Calculated properties

Compound	Space group	System	Method	Remark	Result	lab value
GaAlS3	R32	selenium atom occupying a sulfur lattice site (SeS) (site 1 of 2), sublattice concentration 1/24	CAM-B3LYP	-	calculated width of the largest electronic gap close to EF 5.113 eV; calculated E_LUMO − E_HOMO 5.113 eV	-
Ac2SH4	R-3m	phosphorus atom occupying a sulfur lattice site (PS), sublattice concentration 1/7	r2SCAN0	-	calculated width of the largest electronic gap close to EF 2.340 eV; calculated E_LUMO − E_HOMO 2.123 eV; total spin moment per cell 1 μ_B; largest local magnetic moment (spin contribution) 0.630 μ_B	-
Rb2HgO2	I4/mmm	selenium atom occupying an oxygen lattice site (SeO), sublattice concentration 1/18	DFT-r2SCAN	-	calculated width of the largest electronic gap close to EF 2.560 eV; calculated E_LUMO − E_HOMO 2.560 eV	-
LiCrP2O7 (lithium chromium pyrophosphate)	P21	-	DFT-HSE06	-	calculated width of the largest electronic gap close to EF 4.656 eV; calculated E_LUMO − E_HOMO 4.656 eV; largest local magnetic moment (spin contribution) 2.861 μ_B	-
chalcopyrite magnesium silicon arsenide	-	gold atom occupying a magnesium lattice site (AuMg), sublattice concentration 1/16	sX-LDA	-	calculated width of the largest electronic gap close to EF 0.971 eV; total spin moment per cell 1 μ_B; largest local magnetic moment (spin contribution) 0.122 μ_B	undoped MgSiAs2 (I-42d): optical gap 1.83 eV (at an unstated temperature)
LuGe2TaO8	I-4	N substituting for O (site 2 of 2), 1 in 16	r2SCAN+rVV10	doubtful	calculated width of the largest electronic gap close to EF 1.771 eV	-
Ba5Nb4O15	P-3m1	-	DFT-HSE06	-	calculated width of the largest electronic gap close to EF 4.257 eV; calculated E_LUMO − E_HOMO 4.257 eV	band gap 3.59 eV (powder, UV-vis diffuse reflectance)
HfSnSi2O8	Cmmm	-	B1WC	-	calculated width of the largest electronic gap close to EF 4.522 eV; calculated E_LUMO − E_HOMO 4.522 eV	-
CdZn7Se2Te6	Pmm2	neutral vacant selenium site (VSe) (site 2 of 2), calculated in a cell of 32 atoms	DFT-PBEsol	-	calculated width of the largest electronic gap close to EF 1.228 eV; calculated E_LUMO − E_HOMO 1.228 eV	-
CdIn2O4 (cadmium indate)	I41/amd	chromium atom occupying an indium lattice site (CrIn), sublattice concentration 1/8	r2SCAN0	doubtful	calculated width of the largest electronic gap close to EF 3.526 eV	-
Ba2SrV2O8	R-3m	neutral oxygen self-interstitial (O_i), calculated in a cell of 26 atoms	DFT-HSE06	-	calculated width of the largest electronic gap close to EF 2.386 eV; calculated E_LUMO − E_HOMO 2.065 eV; total spin moment per cell 2 μ_B; largest local magnetic moment (spin contribution) 1.222 μ_B	-
MgO (magnesium oxide)	Fm-3m	-	PBE0-1/3	-	calculated width of the largest electronic gap close to EF 8.280 eV; calculated E_LUMO − E_HOMO 8.280 eV	band gap 8.0 eV (NaCl type)
CsBC4N4	C2/c	cadmium atom occupying a boron lattice site (CdB), sublattice concentration 1/4	DFT (LDA)	-	calculated width of the largest electronic gap close to EF 4.929 eV; calculated E_LUMO − E_HOMO 0.306 eV	-
Ge2ZrF8	C2/m	Cl substituting for F (site 3 of 3), 1 in 32	LC-ωPBE	doubtful: the cells may differ in a second way, such as a distortion that only some of them made, so their differences needn't come from the stated change	calculated width of the largest electronic gap close to EF 11.05 eV; calculated E_LUMO − E_HOMO 11.05 eV	-
InGa4AlP6	Pmm2	boron atom occupying a gallium lattice site (BGa) (site 2 of 4), sublattice concentration 1/8	DFT-PBEsol	-	calculated width of the largest electronic gap close to EF 0.974 eV; calculated E_LUMO − E_HOMO 0.974 eV	-
LaCu2InO4	P-3m1	-	HSEsol	-	calculated width of the largest electronic gap close to EF 1.576 eV; calculated E_LUMO − E_HOMO 1.576 eV	-